Calculated properties

Nb3B2 [P4/mbm], Br substituting for B, 1 in 12
functional: DFT-PBEsol
N(E) within ~0.4 eV of E_F: 0.327 states/eV per atom

CsCl₂ [P1̄, no. 2], neutral V_Cl (1-fold site), 30-atom cell
functional: DFT (LDA)
total magnetization of the cell: 1 μ_B
largest local magnetic moment (spin contribution): 0.527 μ_B

Ba3ScTi2O9 [P-3m1]
functional: DFT-PBEsol
formation energy: -3.13 eV per atom

ScS [P6₃/mmc, no. 194]
functional: PET-MAD-S 1.6 (machine-learned potential)
volume: 17.8 Å3/atom
experiment: ScS (Fm-3m): volume 17.23 Å³/atom (diffraction)

Lu2MoO6 [I-42m], (101) surface, 15.4 Å film
functional: HISS
ionization potential: 8.18 eV

CrPt₂Pd [P4/mmm, no. 123], Co_Cr, 1 in 8
functional: DFT-HSE06
remark: doubtful: it includes the strain energy of another functional's geometry
energy of substitution: 0.12 eV

CaMgAl (101̄0) [P6̄2m, no. 189], 6.8 Å film
functional: DFT-r2SCAN
work function φ: 2.95 eV

BaLaAl₂Ge₂ [P3̄m1, no. 164], Ni_Al, 1 in 8
functional: DFT-r2SCAN
lattice parameter a: 4.291 Å
length of lattice vector c: 9.675 Å
mean distance between the dopant and its 3 nearest neighbours: 2.366 Å
change in average atomic volume: -1.020 %